Computed values

PtGeSb (P21/c), temperature: 300
functional: Boltzmann equation in PET-MAD, on a structure that the potential relaxed and DFT didn't
coherence fraction κ_C/κ_L at 300 K (MLIP, BTE): 1 %
relative contribution of four-phonon processes to the scattering of heat-carrying modes at 300 K, from the Boltzmann transport equation with a machine-learned potential: 4 %
mean free path above which phonons carry half of the heat at 300 K (Boltzmann transport, machine-learned potential): 68.4 nm

Li3Pt4Al (P-6m2, hexagonal)
functional: DFT (r2SCAN)
volumetric mass density: 12.52 g/cm3
cohesion energy: 4.55 eV atom⁻¹
electronic DOS g(E_F): 0.40 per eV per atom

Th3B2C3 (P2/m, monoclinic)
functional: DFT (r2SCAN)
average volume per atom: 16.2 Å³ per atom

TlTaF6 (R-3, rhombohedral)
functional: DFT (r2SCAN)
high-frequency relative permittivity: 2.52
lowest zone-center optical phonon frequency: 40 cm-1
ω_max(Γ) with LO–TO splitting: 683 cm-1

tetragonal KN3, temperature: 300, bands: hse06, carriers: holes, doping: 19
functional: derived from HSE06 and from r2SCAN's bands fitted to HSE06's (with spin-orbit coupling)
calculated band gap including spin-orbit coupling: 5.52 eV

Cs2TeO3 (P321, trigonal)
functional: DFT (r2SCAN)
high-frequency relative permittivity: 2.80
lowest zone-center optical phonon frequency: 46 cm-1
ω_max(Γ) with LO–TO splitting: 764 cm-1

perovskite KMgF3 (Pm-3m, cubic)
functional: DFT (r2SCAN)
high-frequency relative permittivity: 2.03
lowest zone-center optical phonon frequency: 159 cm-1
ω_max(Γ) with LO–TO splitting: 567 cm-1
experiment: electronic permittivity 1.85 (single crystal, infrared reflectivity at room temperature)

CdP2 (I4122)
functional: r2SCAN+rVV10
hole effective mass in the heaviest direction: 0.74 m_0
energy separation to the next band at the valence band maximum: 0.98 eV
minimum energy separation to the next conduction band for states near the CBM: 1.73 eV
minimum splitting between the top two valence bands near the VBM: 0.65 eV
energy separation between the CBM and the opposite-spin conduction band edge: 0.00 eV
energy separation between the VBM and the opposite-spin valence band edge: 0.00 eV